Q: What does r2SCAN meta-GGA give for RuPtP (space group F-43m) (+1% biaxial strain in the (110) plane)?
A: The volume per atom is 14.6 Å³/atom.

Task: estimate the DFT (PBEsol) result for PbGe3C2 (space group P3m1).
Answer: volume per atom 17.7 Å³/atom

Task: estimate the DFT (PBEsol) result for CoNiSn6 (space group R-3).
Answer: volume per atom 22.2 Å³/atom

Task: estimate the SOGGA result for HfAlGe (space group Cmcm) (-1.5% biaxial strain in the (001) plane).
Answer: volume per atom 17.0 Å³/atom

Q: What does DFT (PBEsol) give for monoclinic Li2HgSnS2Te2 (space group C2)?
A: The volume per atom is 27.0 Å³/atom.

Q: What does MACE-MPA-0 (machine-learned potential) give for β-SnS (space group Cmcm) (+2% biaxial strain in the (010) plane)?
A: The volume per atom is 26.2 Å³/atom.
As measured, unstrained SnS (Pnma) has a volume of 24.54 Å³/atom (diffraction).

Q: What does r2SCAN meta-GGA give for MgInGaSiO6 (space group R3)?
A: The volume per atom is 9.9 Å³/atom.

Q: What does r2SCAN meta-GGA give for Li5IrO4 (space group C2/m)?
A: The volume per atom is 9.9 Å³/atom.

Q: What does PET-MAD-S 1.6 (machine-learned potential) give for Ca4MgCdP2As2 (space group Cm)?
A: The volume per atom is 24.5 Å³/atom.

Task: estimate the DFT (PBEsol) result for Hf3Co2Ni2Si5 (space group Pmm2) (at 8 GPa).
Answer: volume per atom 14.4 Å³/atom

Q: What does MACE-MPA-0 (machine-learned potential) give for orthorhombic PtGe3S4 (space group Pmmm)?
A: The volume per atom is 19.1 Å³/atom.

Q: What does rev-vdW-DF2 give for monoclinic PtTaCl6 (space group C2/m)?
A: The volume per atom is 24.5 Å³/atom.

Task: estimate the PET-OMAD-S (machine-learned potential) result for tetragonal NbIrCuAl (space group P4_2/mmc).
Answer: volume per atom 14.5 Å³/atom

Task: estimate the HSE06 hybrid DFT result for triclinic InGa3Al2As2Sb4 (space group P1) (P1 order with 43% unlike pairs).
Answer: volume per atom 27.7 Å³/atom

Q: What does r2SCAN meta-GGA give for tetragonal Rb2MgMnF6 (space group P4/mmm) (remark: not the ground state)?
A: The volume per atom is 14.2 Å³/atom.

Q: What does r2SCAN meta-GGA give for triclinic Sn2Te3 (space group P1) (+1% biaxial strain in the (001) plane)?
A: The volume per atom is 35.1 Å³/atom.

Task: estimate the DFT (PBEsol) result for orthorhombic HfTiO4 (space group Cmmm).
Answer: volume per atom 11.3 Å³/atom

Task: estimate the r2SCAN meta-GGA result for rhombohedral Ag2MnSO6 (space group R3).
Answer: volume per atom 11.2 Å³/atom

Task: estimate the SevenNet-l3i5 (machine-learned potential) result for rhombohedral Sn3SbO4F3 (space group R3).
Answer: volume per atom 20.3 Å³/atom

Task: estimate the DFT (PBEsol) result for tetragonal Ag4Cu3Al (space group I4/mmm).
Answer: volume per atom 14.4 Å³/atom

Task: estimate the MACE-MPA-0 (machine-learned potential) result for monoclinic BaSr5O6 (space group C2/m).
Answer: volume per atom 18.3 Å³/atom

Task: estimate the rVV10 result for GeS2 (space group P42/nmc) (at 3 GPa).
Answer: volume per atom 21.1 Å³/atom
Experimentally, GeS2 (I-42d) at ambient pressure has a volume of 22.88 Å³/atom (diffraction).

Q: What does r²SCAN+D3(BJ) give for monoclinic VReSe4 (space group Cm) (at 6 GPa)?
A: The volume per atom is 18.3 Å³/atom.

Q: What does MS-B86bl give for tetragonal BaPd2Sb2 (space group I4/mmm) (+2.4% uniaxial strain along [100])?
A: The volume per atom is 25.1 Å³/atom.

Q: What does r2SCAN meta-GGA give for BaCa5ZrO8 (space group Immm)?
A: The volume per atom is 15.7 Å³/atom.

Task: estimate the r²SCAN+D3(BJ) result for CO2 (space group Pa-3) (at 8 GPa).
Answer: volume per atom 10.5 Å³/atom
When CO2 (Pa-3) at ambient pressure is measured, the volume is 14.82 Å³/atom (150 K, diffraction).

Task: estimate the r2SCAN meta-GGA result for trigonal NbMo2Si3C6 (space group P3m1).
Answer: volume per atom 11.8 Å³/atom

Q: What does PBE0 give for RbNaGeF6 (space group P312)?
A: The volume per atom is 17.7 Å³/atom.

Task: estimate the SCAN+rVV10 result for tetragonal ZrPtGe2 (space group P4/nmm).
Answer: volume per atom 16.8 Å³/atom

Q: What does r²SCAN+D3(BJ) give for monoclinic C8H18N2Te4 (space group C2/m)?
A: The volume per atom is 13.8 Å³/atom.

Task: estimate the WC result for monoclinic PbHg2SeTe2 (space group Cm).
Answer: volume per atom 35.4 Å³/atom

Task: estimate the DFT (PBEsol) result for tetragonal Pb3CdSe4 (space group P4/mmm) (P4/mmm order).
Answer: volume per atom 27.0 Å³/atom